Calculations on the orthorhombic Mo$_{2}$C(001) surface (thickness t = 7.8 Å) with PBE yield a workfunction of 3.70 eV. When Mo2C (phase not stated) is measured, the work function is 4.74 eV. With MS2, we obtain for the (0001) surface of 4H-Cu in P63/mmc (18.7 Å film) (remark: doubtful: the k-mesh, or the interpolation on it, may be too coarse) a workfunction of 4.94 eV. When Cu (fcc, Fm-3m) is measured, the work function is 4.65 eV (polycrystal, photoelectric). With r2SCAN, we obtain for the (010) surface of Ti3CrN4 in C2/m (7.4 Å film) (remark: doubtful) a workfunction of 3.46 eV. With PBEsol, we obtain for the (110) surface of Fe2CoNi in Pmmm (6.1 Å film) a workfunction of 5.02 eV. With PBE+D3(BJ), we obtain for a sheet of 6R-TaSe2 in R3m (4 layers) (remark: doubtful) a workfunction of 5.37 eV. In the lab, TaSe2 (P63/mmc) shows a work function of 5.5 eV (film, 4 layers, in-situ ultraviolet photoemission). Calculations on the (100) surface of γ-TiCu in P4/nmm (10.9 Å film) with PBE yield a workfunction of 3.55 eV. Calculations on the Zr$_{3}$TiN$_{2}$(010) surface in Amm2 (thickness t = 15.4 Å) with r2SCAN yield a workfunction of 3.35 eV. Calculations on the TaB(001) surface in Cmcm (thickness t = 6.3 Å) with PBE yield a workfunction of 3.65 eV. In experiments on TaB (Cmcm), the work function is 2.9 eV.